First-principles data

half-Heusler ErNiSb [F-43m, #216]
functional: r²SCAN
cell volume per atom: 20.5 A^3/atom
measured: volume = 20.55 Å³/atom (diffraction)

CsPuHCl₆ [P1, #1]
functional: r2SCAN+rVV10
cell volume per atom: 31.0 A^3/atom

Fe₅Co₃ [P4/mmm, #123]
functional: r²SCAN
cell volume per atom: 11.4 A^3/atom

NbOICl₂ [C2, #5]
functional: r2SCAN+rVV10
cell volume per atom: 26.0 A^3/atom